Computed values

- SrCaCuN (Cmcm): DFT-PBEsol average volume per atom 20.7 Å³ per atom
- Li4Tl2ICl5 (I-42m): DFT-HSE06 average volume per atom 25.6 Å³ per atom
- BaSeP2O8 (C2/m): DFT-HSE06 average volume per atom 14.0 Å³ per atom
- MgTaVO6 (Cm): rSCAN average volume per atom 11.6 Å³ per atom
- hexagonal AuSiY (P63mc): PET-OMAD-S (machine-learned potential) average volume per atom 20.1 Å³ per atom; vs measured: volume = 20.03 Å³/atom (diffraction)
- Sr2Pb4TeSe5 (C2/m): DFT-r2SCAN average volume per atom 31.0 Å³ per atom
- orthorhombic NbW3 (Immm): DFT-PBEsol average volume per atom 16.1 Å³ per atom
- CsCuF3 (I4/mcm): DFT-HSE06 average volume per atom 17.4 Å³ per atom
- MgZn3W4N8 (C2/m): DFT-r2SCAN average volume per atom 9.8 Å³ per atom
- Hf2Zr2TiSe10 (Cm): r2SCAN+D3(BJ) average volume per atom 24.7 Å³ per atom
- La2ZnAg7 (Amm2): DFT-PBEsol average volume per atom 21.5 Å³ per atom
- orthorhombic BiFeO4 (Cmmm): DFT-r2SCAN average volume per atom 12.1 Å³ per atom
- monoclinic Bi2La5Te4Y (C2): PET-OMAD-S (machine-learned potential) average volume per atom 32.7 Å³ per atom
- VAu8 (I4/mmm): DFT-r2SCAN (remark: not the ground state) average volume per atom 17.3 Å³ per atom
- Ta2V2Cr3W5Mo4 (I-42m): DFT-r2SCAN average volume per atom 14.9 Å³ per atom
- orthorhombic Ga2STe2 (Imm2): DFT-PBEsol average volume per atom 27.9 Å³ per atom